Computed values

When Na₂NiO₂ (Immm) (+2% uniaxial strain along [100]) is calculated with LDA, the lowest zone-center optical phonon frequency (negative if imaginary) is 150.2 cm^-1.
We ran optB88-vdW on CaGa₂ (P6₃/mmc) (+2% biaxial strain in the (0001) plane) (remark: doubtful: the pseudopotential, basis or grid may have caused an error) and found that its lowest zone-center optical phonon frequency (negative if imaginary) is 100.6 cm^-1.
When CuPtTi (F4̄3m) is calculated with EAM (force field), the lowest zone-center optical phonon frequency (negative if imaginary) is 161.3 cm^-1.
We ran GGA-PBEsol on Sr2CaMoO6 (Fm-3m) and found that its lowest zone-center optical phonon frequency (negative if imaginary) is -188.8 cm^-1.
When an isolated sheet of Ga₂SSe is calculated with WC, the lowest zone-center optical phonon frequency (negative if imaginary) is 102.5 cm^-1.
We ran r²SCAN on TiSi3O8 (C2/m) (on the lattice of GeSi3O8) and found that its lowest zone-center optical phonon frequency (negative if imaginary) is 152.8 cm^-1, its average electronic part of the relative permittivity is 4.145 and its zero-frequency electronic refractive index (directional average) is 2.036.
When B32 LiZn is calculated with GGA-PBEsol, the lowest zone-center optical phonon frequency (negative if imaginary) is 150.6 cm^-1.
We ran PET-MAD-S 1.6 (machine-learned potential) on GeSi (R3̄m) (-1% biaxial strain in the (0001) plane) and found that its lowest zone-center optical phonon frequency (negative if imaginary) is 81.59 cm^-1.
When CdZn3SSe3 (R3m) is calculated with SevenNet-l3i5 (machine-learned potential), the lowest zone-center optical phonon frequency (negative if imaginary) is 53.61 cm^-1.
When GeHfO₈SiZr (P1̄) is calculated with PET-MAD-S 1.6 (machine-learned potential), the lowest zone-center optical phonon frequency (negative if imaginary) is 80.45 cm^-1.
When GeHf₂O₈Si (P3m1) is calculated with MACE-MPA-0 (machine-learned potential), the lowest zone-center optical phonon frequency (negative if imaginary) is -190.3 cm^-1.
When dhcp palladium (P6₃/mmc) is calculated with GFN1-xTB (tight binding), the lowest zone-center optical phonon frequency (negative if imaginary) is 39.95 cm^-1.
When Ge₂S₅Sc₂ (P3̄m1) is calculated with LDA, the lowest zone-center optical phonon frequency (negative if imaginary) is 35.27 cm^-1.
We ran MACE-MPA-0+D3(BJ) (machine-learned potential) on S₄TiZr (P3̄m1) (+1.8% shear strain between [0001] and [1-100]) and found that its lowest zone-center optical phonon frequency (negative if imaginary) is 27.39 cm^-1.
We ran GGA-PBE on fluorite-type cobalt disilicide (Fm3̄m) (+2% uniaxial strain along [111]) and found that its lowest zone-center optical phonon frequency (negative if imaginary) is 310.2 cm^-1.
When N₄VZn₄ (P4̄3m) is calculated with MACE-MPA-0 (machine-learned potential), the lowest zone-center optical phonon frequency (negative if imaginary) is -38.71 cm^-1.
We ran SevenNet-0 (machine-learned potential) on K5LiF6 (P-3m1) and found that its lowest zone-center optical phonon frequency (negative if imaginary) is -207.6 cm^-1.
When Ge₄Si₃Sn (Pmm2) is calculated with GFN1-xTB (tight binding), the lowest zone-center optical phonon frequency (negative if imaginary) is 47.08 cm^-1.
We ran Stillinger-Weber (force field) on Cd₄S₃Se₃Zn₂ (P3m1) and found that its lowest zone-center optical phonon frequency (negative if imaginary) is 39.12 cm^-1.
We ran SevenNet-0 (machine-learned potential) on C₂NbSi (P6₃mc) and found that its lowest zone-center optical phonon frequency (negative if imaginary) is 70.12 cm^-1.
When WO3 (Cmcm) (+4.5% shear strain between [001] and [100]) is calculated with MACE-MPA-0 (machine-learned potential), the lowest zone-center optical phonon frequency (negative if imaginary) is -59.60 cm^-1.
When BaCaO₆Ti₂ (Pm) is calculated with SevenNet-l3i5 (machine-learned potential) (remark: doubtful), the lowest zone-center optical phonon frequency (negative if imaginary) is -59.07 cm^-1.
When LiBaP (P-62m) (+2.4% biaxial strain in the (0001) plane, other dimensions held) is calculated with MACE-MPA-0 (machine-learned potential), the lowest zone-center optical phonon frequency (negative if imaginary) is 47.25 cm^-1.
When Cu3Au-type Pt₃Sn is calculated with PET-OMat-S (machine-learned potential), the lowest zone-center optical phonon frequency (negative if imaginary) is 80.48 cm^-1.
We ran PET-OMAD-S (machine-learned potential) on Cl₈Li₆Mg (Fm3̄m) and found that its lowest zone-center optical phonon frequency (negative if imaginary) is 109.7 cm^-1.
When Al₄Zn (Ccce) is calculated with PET-OMAD-S (machine-learned potential), the lowest zone-center optical phonon frequency (negative if imaginary) is 32.27 cm^-1.
When La2O2Se (P-3m1) (-0.5% biaxial strain in the (10-10) plane) is calculated with GGA-PBEsol, the lowest zone-center optical phonon frequency (negative if imaginary) is 105.4 cm^-1, the average electronic part of the relative permittivity is 5.745 and the zero-frequency electronic refractive index (directional average) is 2.397.
We ran PET-OMat-S (machine-learned potential) on MnNbP₂ (P3̄m1) and found that its lowest zone-center optical phonon frequency (negative if imaginary) is 188.2 cm^-1.
In the lab, BN (hexagonal layered (hBN), P63/mmc) shows a size of the birefringence of 0.9 (single crystal, at 250 nm, optically negative, imaging spectroscopic ellipsometry). In the lab, BN (phase not stated) shows a refractive index of 2.14 (ceramic, at 1e+06 nm, at 300 GHz, partly sample-dependent). In the lab, BN (zincblende, F-43m) shows an electronic permittivity of 4.46 (300 K). When wurtzite boron nitride is calculated with LDA, the lowest zone-center optical phonon frequency (negative if imaginary) is 474.8 cm^-1, the average electronic part of the relative permittivity is 4.573, the zero-frequency electronic refractive index (directional average) is 2.139 and the double refraction (n_e − n_o) is 0.037.
When Ba₂Te₄Zr (I4/mmm) is calculated with PET-OMat-S (machine-learned potential), the lowest zone-center optical phonon frequency (negative if imaginary) is -42.53 cm^-1.
We ran SevenNet-l3i5 (machine-learned potential) on CGa₂O (P6̄m2) and found that its lowest zone-center optical phonon frequency (negative if imaginary) is 113.3 cm^-1.
When Na6SbBi (P-6m2) (-1% uniaxial strain along [0001]) is calculated with LDA, the lowest zone-center optical phonon frequency (negative if imaginary) is 38.71 cm^-1.